Simulation summary

## aluminum tantalate (AlTaO<sub>4</sub>) (Pnc2)
r²SCAN results
mean atomic volume: 10.1 Å³ per atom
expt.: AlTaO4 (C2/m): volume 11.73 Å³/atom (diffraction)